{"formula": "ScZn2SbO6", "sg": "R3", "xc": "MACE-MPA-0 (machine-learned potential)", "mean atomic volume [A^3/atom]": 11.5}
{"formula": "gamma-bismuth tin oxide", "case": "+1% strain applied along the [110] axis", "xc": "DFT-r2SCAN", "mean atomic volume [A^3/atom]": 13.7}
{"formula": "AlNi₂", "sg": "I4/mcm", "xc": "DFT-PBEsol", "mean atomic volume [A^3/atom]": 11.9}
{"formula": "CdGeLi₂Se₂Te₂", "sg": "Fmm2", "xc": "PET-OMAD-S (machine-learned potential)", "mean atomic volume [A^3/atom]": 27.0}
{"formula": "C₃H₃BrN₂O₃", "sg": "P2₁/m", "case": "under 4 GPa pressure", "xc": "rVV10", "mean atomic volume [A^3/atom]": 9.9}
{"formula": "Rb3CoH6", "sg": "Fm-3m", "case": "+2.4% biaxial strain in the (111) plane", "xc": "MS2", "mean atomic volume [A^3/atom]": 16.0}
{"formula": "BCo₆GeSi", "sg": "P6̄", "case": "ferromagnetically ordered", "xc": "DFT-PBEsol", "mean atomic volume [A^3/atom]": 10.1}
{"formula": "N₅SiZr₄", "sg": "R3̄m", "case": "under 2 GPa pressure", "xc": "optPBE-vdW", "mean atomic volume [A^3/atom]": 11.4}
{"formula": "Al₅GaP₆", "sg": "P31m", "case": "-0.5% strain applied along the [112̄0] axis", "xc": "DFT-PBEsol", "mean atomic volume [A^3/atom]": 20.4}
{"formula": "As₂Au₄Cd", "sg": "R3̄m", "xc": "PET-OMAD-S (machine-learned potential)", "mean atomic volume [A^3/atom]": 18.2}
{"formula": "post-perovskite diiron trioxide", "case": "under biaxial strain of -2.4% in the (001) plane", "xc": "DFT-r2SCAN", "mean atomic volume [A^3/atom]": 9.4, "lab value": "unstrained Fe2O3 (R-3c): volume 10.09 Å³/atom (diffraction)"}
{"formula": "InSbTe2", "sg": "C2/m", "case": "at 1 GPa", "xc": "MACE-MPA-0 (machine-learned potential)", "mean atomic volume [A^3/atom]": 36.6}
{"formula": "Ta5Rh", "sg": "Cmmm", "case": "+3% uniaxial strain along [100]", "xc": "DFT-HSE06", "mean atomic volume [A^3/atom]": 17.3}
{"formula": "Mn2GaAl", "sg": "P4/mmm", "xc": "optB86b-vdW", "mean atomic volume [A^3/atom]": 12.5}
{"formula": "Cl₄Cu₂Zn", "sg": "I4̄2m", "xc": "DFT-r2SCAN", "mean atomic volume [A^3/atom]": 21.5}
{"formula": "N₃Nb₂V", "sg": "Cm", "xc": "MACE-MPA-0 (machine-learned potential)", "mean atomic volume [A^3/atom]": 10.2}
{"formula": "CSe2", "sg": "P42/mnm", "case": "at 1 GPa", "xc": "r²SCAN+D3(BJ)", "mean atomic volume [A^3/atom]": 27.1}
{"formula": "GeO₄Ti", "sg": "I4₁/amd", "xc": "DFT-PBEsol", "mean atomic volume [A^3/atom]": 10.5}
{"formula": "Mo₄TaW₅", "sg": "P4/mmm", "xc": "PET-OMAD-S (machine-learned potential)", "mean atomic volume [A^3/atom]": 15.7}
{"formula": "CoHfSi", "sg": "Pnma", "case": "under biaxial strain of -2.4% in the (001) plane", "xc": "DFT-PBEsol", "mean atomic volume [A^3/atom]": 13.7}
{"formula": "CaO₆Pb₂Ru", "sg": "R3̄", "case": "R3̄ ordering, 57% unlike pairs", "xc": "MACE-MPA-0 (machine-learned potential)", "mean atomic volume [A^3/atom]": 14.3}
{"formula": "Rh4Ni2Pd3", "sg": "Immm", "xc": "DFT-r2SCAN", "mean atomic volume [A^3/atom]": 13.7}
{"formula": "mercury(II) sulfide", "sg": "I4̄m2", "xc": "PET-OMat-S (machine-learned potential)", "mean atomic volume [A^3/atom]": 27.0, "lab value": "HgS (F-43m): volume 25.05 Å³/atom (diffraction)"}
{"formula": "Al₃Ni₄", "sg": "I4/mmm", "xc": "DFT-HSE06", "mean atomic volume [A^3/atom]": 11.9}
{"formula": "Cu2NiSn", "sg": "R3m", "case": "at 5 GPa", "xc": "PET-OMat-S (machine-learned potential)", "mean atomic volume [A^3/atom]": 13.4, "lab value": "Cu2NiSn (Fm-3m) at ambient pressure: volume 13.26 Å³/atom (diffraction)"}
{"formula": "IrO₆PtRa", "sg": "P3̄1m", "xc": "GAM", "mean atomic volume [A^3/atom]": 16.2}
{"formula": "C7H6ClN3O4S2", "sg": "P1", "case": "+1% biaxial strain in the (001) plane", "xc": "PET-OMAD-S+D3(BJ) (machine-learned potential)", "mean atomic volume [A^3/atom]": 11.2, "lab value": "unstrained C7H6ClN3O4S2 (P1): volume 11.34 Å³/atom (130 K, diffraction)"}
{"formula": "Ge₂H₄O₂SSe", "sg": "Pc", "case": "under 3 GPa pressure", "xc": "rVV10", "mean atomic volume [A^3/atom]": 13.2}
{"formula": "AuCuS", "sg": "Cmcm", "xc": "DFT-r2SCAN", "mean atomic volume [A^3/atom]": 18.5}
{"formula": "Al₃Ga₂InSb₆", "sg": "R3", "xc": "PET-MAD-S 1.6+D3(BJ) (machine-learned potential)", "mean atomic volume [A^3/atom]": 29.7}
{"formula": "TiP-type AsHf", "sg": "P6₃/mmc", "xc": "PET-OMAD-S (machine-learned potential)", "mean atomic volume [A^3/atom]": 19.3}
{"formula": "Hf₅Zn₃", "sg": "P4/mmm", "case": "under biaxial strain of -1% in the (001) plane", "xc": "DFT-PBEsol", "mean atomic volume [A^3/atom]": 18.5}